First-principles data

RaGa2I6 in R3, no. 146 | r2SCAN+rVV10 | volume 44 Å³/atom
zinc-blende BP in F-43m, no. 216 | DFT (r2SCAN) | volume 12 Å³/atom; vs experimental value: volume 11.77 Å³/atom (diffraction)
YMn7O12 in Im-3, no. 204 | r2SCAN+U | volume 10 Å³/atom
Sr2FePtO6 in P21/c, no. 14 | DFT (r2SCAN) | volume 12 Å³/atom
YTi0.125Al0.875O3 in Pnma, random alloy | r2SCAN+U | volume 10 Å³/atom
β-Sn in I41/amd | DFT (r2SCAN) | volume 28 Å³/atom; vs experimental value: volume 27.06 Å³/atom (298 K, diffraction)
Sc5Ge0.75Sn2.25 in P63/mcm, no. 193, disordered solid solution | DFT (r2SCAN) | volume 23 Å³/atom
Si0.933Tc0.067C in F-43m, random alloy | DFT (r2SCAN) | volume 11 Å³/atom